DFT results

Ti<sub>4</sub>SiN<sub>3</sub> (space group R-3m, #166) by r2SCAN meta-GGA -> shear elastic modulus 149 GPa, Young's modulus E 368 GPa
corundum-type titanium sesquioxide (space group R-3c, #167) by r2SCAN meta-GGA -> heat of formation -3.16 eV atom⁻¹ [observed: formation enthalpy -1521 kJ/mol (298 K, Kubaschewski thermochemical tables)]